{"formula": "LiInHf2O6", "sg": "Pmm2", "case": "at 3 GPa", "xc": "HSE06@PBE", "calculated smallest valence-to-conduction band gap at the same k-point [eV]": 3.944}
{"formula": "ordered W0.5Mo0.5S2", "sg": "R3m", "xc": "r2SCAN", "remark": "doubtful", "electron band mass [m_0]": 0.58}
{"formula": "ordered Si0.5Ge0.5", "sg": "P3m1", "case": "at 4 GPa", "xc": "HSE06", "calculated energy band gap [eV]": 1.05, "experiment": "Si0.5Ge0.5 (alloy, amorphous): optical gap = 1.45 eV (film, hydrogenated a-Si,Ge:H, about 50 at.% Ge, glow discharge, Tauc plot)"}
{"formula": "CeB3C3", "sg": "R3m", "xc": "PBEsol", "magnetic moment per atom [μ_B/atom]": 0.02}
{"formula": "In3Al3N4Sb2", "sg": "P3m1", "xc": "PBE+D3", "remark": "doubtful: it includes the strain energy of another functional's geometry", "E_f [eV atom⁻¹]": -0.55}
{"formula": "PdNi3Ge4", "sg": "P21/m", "xc": "PBE", "lattice parameter a [Å]": 5.977, "lattice parameter b [Å]": 3.492, "cell parameter along the c axis [Å]": 11.10, "density [g/cm^3]": 8.214, "nearest-neighbor distance averaged over all atoms [Å]": 2.395, "conventional unit cell angle β [°]": 90.22}
{"formula": "ilmenite silver bismuthate", "xc": "MACE-MPA-0 (machine-learned potential)", "atomic volume [Å^3/atom]": 15.3, "experiment": "volume = 14.81 Å³/atom (diffraction)"}
{"formula": "GaScO3", "sg": "P3m1", "xc": "MACE-MPA-0 (machine-learned potential)", "E_f [eV atom⁻¹]": -2.66}